Simulation summary

formula  symmetry  case  method  remark  result  measured
GaSn2  Fm-3m  -  r²SCAN  -  second-order elastic constant C11 54.00 GPa; second-order elastic constant C12 45.84 GPa; second-order elastic constant C44 -9.09 GPa  -
Cu2Mn2AsSb  P2_1/m  -  SevenNet-0 (machine-learned potential)  -  bulk modulus B 54 GPa  -
GaBP2  R3m  +0.5% strain applied along the [0001] axis  rSCAN  -  E_strained − E_unstrained 0.326 meV atom⁻¹; applied uniaxial stress (σ > 0 for tension) 1.343 GPa  -
CsLaNF  R3m  -3% strain applied along the [11-20] axis  PBE  -  c-axis length 21.64 angstrom; mass density 5.557 g/cm3; average nearest-neighbor distance ⟨dNN⟩ 2.653 angstrom; minimum first-shell distance around La 2.386 angstrom; longest La–neighbour distance in the first coordination sphere 2.415 angstrom; strain averaged over the two transverse directions 0.884 %  -
GeBiSbTe4  I-4m2  P = 1 GPa  PBE  -  relative volume change -2.400 %  -
LiAu7O4  C2/m  -  PBE+D4  -  conduction-band effective mass 1.81 mₑ  -
ScBAs2  Cm  +3% (001) biaxial strain  PBE  -  average volume per atom 18.3 Å3/atom  -
Ga2TeS  P4/mmm  at 1 GPa  AM05  -  DOS within ~0.2 eV of EF 0.315 states/eV per atom; average Fermi velocity 9.483 10⁵ m/s  -
ZrHfTi2O8  P-1  -  CHGNet 0.3.0 (machine-learned potential)  -  average volume per atom 11.8 Å3/atom  -
Al2O3  Pnnm  -  GW (G0W0@PBEsol)  -  calculated smallest valence-to-conduction band gap at the same k-point 6.157 eV  Al2O3 (sapphire, R-3c): band gap = 9.0 eV
AlB2  P6/mmm  -  PBEsol  -  average volume per atom 8.5 Å3/atom  -
HfZrS4  -  nanosheet  WC  -  EA 5.38 eV  -
Ba2TiTaO6  Fm-3m  -  r²SCAN  doubtful: it includes the strain energy of another functional's geometry  E_form -3.33 eV/atom  -
Ru  -  -  PW91  -  DOS within ~0.2 eV of EF 0.818 states/eV per atom; average Fermi velocity 6.705 10⁵ m/s  -
BaPbZr2O6  Amm2  -  PBEsol  -  lattice parameter along the a axis 8.317 angstrom; lattice parameter b 5.881 angstrom; c-axis length 5.952 angstrom; mass density 7.106 g/cm3; average nearest-neighbor distance ⟨dNN⟩ 2.161 angstrom  -
BaSc2B2O7  R32  -  PBE  doubtful  direction-averaged hole mass mh (harmonic mean) 2.697 mₑ  -
Ca5As3H  P63/mcm  +2% biaxial strain in the (0001) plane, other dimensions held  PBEsol  -  average nearest-neighbor distance ⟨dNN⟩ 2.854 angstrom; minimum first-shell distance around Ca 2.675 angstrom; longest Ca–neighbour distance in the first coordination sphere 3.667 angstrom  -
W3ReS4Se4  P3m1  -1% biaxial strain in the (0001) plane  r2SCAN+D3(BJ)  -  DOS within ~0.4 eV of EF 0.229 states/eV per atom; E_strained − E_unstrained 2.342 meV atom⁻¹; mean in-plane normal stress in the tension-positive convention -2.010 GPa  -
AuBiCl4  Cmmm  P = 1.5 GPa  HSE06@PBE  -  calculated E_gap 1.95 eV  -
BaAl2HfO6  P4/mmm  -  PBE  -  lowest optical phonon frequency at Γ (imaginary shown as negative) -222.8 cm^-1; mean electronic dielectric constant ε∞ 5.149; static refractive index n(0) averaged over directions 2.269; double refraction (ne − no) -0.170  -
YLuO3  P-3m1  -  MACE-MPA-0 (machine-learned potential)  without LO-TO splitting  highest-frequency Γ mode without LO–TO splitting 572 cm^-1  -
BaMn2Bi2  I4/mmm  -  WC  not the ground state  calculated E_gap 0.00 eV  -
Ti4Al2CO  P-3m1  -  MACE-MPA-0 (machine-learned potential)  without LO-TO splitting  highest-frequency Γ mode without LO–TO splitting 592 cm^-1  -
ZnSe  R3m  +0.5% (0001) biaxial strain  Stillinger-Weber (force field)  -  average volume per atom 22.9 Å3/atom  unstrained ZnSe (F-43m): volume = 22.76 Å³/atom (diffraction)
AsGa2N3  Imm2  constrained to the InGa2N3 lattice  MACE-MPA-0+D3(BJ) (machine-learned potential)  -  lowest optical phonon frequency at Γ (imaginary shown as negative) -39.97 cm^-1  -
InAlP2  P3m1  -  PET-OMAD-S (machine-learned potential)  -  bulk modulus B 73 GPa  -
Cu2BrI  Pmc21  -  SevenNet-l3i5 (machine-learned potential)  without LO-TO splitting  highest-frequency Γ mode without LO–TO splitting 152 cm^-1  -
Ru3NiSi8  Pmmm  -  PBEsol  -  E_form -0.41 eV/atom  -
NaCdAsO4  Pnma  -  r²SCAN  doubtful: it includes the strain energy of another functional's geometry  E_form -1.64 eV/atom  -
BaMnGe  P4/nmm  -1.6% (001) biaxial strain  CHGNet 0.3.0 (machine-learned potential)  -  average volume per atom 30.2 Å3/atom  unstrained BaMnGe (P4/nmm): volume = 26.73 Å³/atom (diffraction)
VSe2  -  nanosheet, constrained to the VS2 lattice  r²SCAN  -  work function Φ 5.04 eV  -
La3Si2N3O4  I-4m2  constrained to the La3Ti2N3O4 lattice  PBE  -  conduction-band effective mass 0.33 mₑ  -